Computed values

At the r2SCAN+D3(BJ) level, HfTa2Pt2S10 (C2/m) shows a formation energy from the elements of -1.04 eV per atom. At the PBEsol level, Ba2LaFeO6 (Fm-3m) (remark: not the ground state) shows a me* of 0.94 m_0. According to BEEF-vdW, Nb4InAlC2 (P-6m2) has a N(E) within ~0.2 eV of EF of 0.457 states/eV per atom. At the DD-r2SCANH level, Na2InRhCl6 (R3) shows a largest local spin magnetic moment μ_spin of 1.754 μ_B. Experiment gives unstrained ZrO2 (Pca21) a volume of 11.28 Å³/atom (diffraction). According to PBEsol, ferroelectric orthorhombic ZrO2 ((010) in-plane biaxial strain of +1%) has a cell volume per atom of 11.4 Å³ per atom. At the LDA level, In5N2AsSb2 (R3m) shows a N(E) within ~0.2 eV of EF of 0.205 states/eV per atom. At the r2SCAN level, LaZnAl (Imm2) shows a cell volume per atom of 23.0 Å³ per atom. At the PBEsol level, Y3Ru2Cd (P4/mmm) shows a formation energy from the elements of -0.34 eV per atom. In experiments on unstrained AgGaSe2 (chalcopyrite, I-42d), the band gap is 1.82 eV. At the HSE06 level, chalcopyrite AgGaSe2 (I-42d) (+0.8% [110] uniaxial strain) shows a theoretical min. direct gap of 1.386 eV, a strain energy of 0.270 meV atom⁻¹ and a σ_uniaxial (tensile > 0) of 0.432 GPa. According to r2SCAN, Al5C3N (P63mc) (-1% biaxial strain in the (0001) plane) has a static k value of 13.5. As measured, Ga2O3 (C2/m) has a volume of 10.44 Å³/atom (273 K, diffraction). According to HSE06, delta-Ga2O3 has a cell volume per atom of 9.9 Å³ per atom. According to HSE03, MgHfAg4 (Cmmm) has a lowest Γ-point phonon frequency excluding acoustic modes (imaginary reported as negative) of 32.11 cm-1. At the PBEsol level, Li3TaS4 (P-43m) shows a static k value of 3.9. According to PBEsol, LuCoIrGe2 (I-4m2) ((001) in-plane biaxial strain of +1.5%) has a N(E) within ~0.2 eV of EF of 0.526 states/eV per atom, a strain energy of 5.825 meV atom⁻¹ and a ⟨σ∥⟩ (tension positive) of 3.566 GPa. According to HSE06, RbKSeS (P3m1) (in the CsKSeS lattice) has a theoretical energy gap of 2.01 eV. According to r2SCAN, BaSrCl4 (P4/mmm) has a volumetric mass density of 3.306 g/cc, an avg. NN distance rNN of 3.076 Å, an average distance from Sr to its 8 nearest neighbors of 3.062 Å and an average distance from Ba to its 8 nearest neighbors of 3.148 Å. According to r2SCAN, PdAuAgIn (P42/mmc) has a phonon-induced electrical resistivity parallel to the basal plane at 300 K of 7.768 uOhm cm, a phonon resistivity ρph parallel to c at T = 300 K of 8.249 uOhm cm, an electron-phonon interaction constant lambda of 0.340 and an electron mean free path at 300 K of 12.54 nm. At the MACE-MPA-0 (machine-learned potential) level, YCd5 (F-43m) shows an elastic modulus C11 of 42.35 GPa, an elastic modulus C12 of 43.71 GPa and an elastic modulus C44 of 5.45 GPa. At the DSH level, Lu2BiSbO6 (R3) shows a theoretical min. direct gap of 5.507 eV. According to mBEEF, Sn5Si2C (P3m1) has a formation energy from the elements of 0.44 eV per atom. According to SCAN, Na4ZnAs2 (R-3m) has a theoretical energy gap of 0.95 eV. At the PET-MAD-S 1.6+D3(BJ) (machine-learned potential) level, NaRa2O6Br (Fm-3m) (-0.5% biaxial strain in the (001) plane) shows a lowest Γ-point phonon frequency excluding acoustic modes (imaginary reported as negative) of 92.51 cm-1. According to AM05, Hf2GaO (P63/mmc) has a N(E) within ~0.2 eV of EF of 0.625 states/eV per atom. At the PBEsol level, MgCo2Al3 (P4/mmm) shows an elastic modulus C33 of 150.4 GPa, an elastic modulus C44 of 13.58 GPa, a direction-averaged Drude plasma frequency of 4.750 eV, a Drude ħω_p (ab-plane component) of 4.296 eV, a c-axis Drude plasma frequency of 5.547 eV and a (ρλ)_avg over directions of 11.34 10⁻¹⁶ Ω m².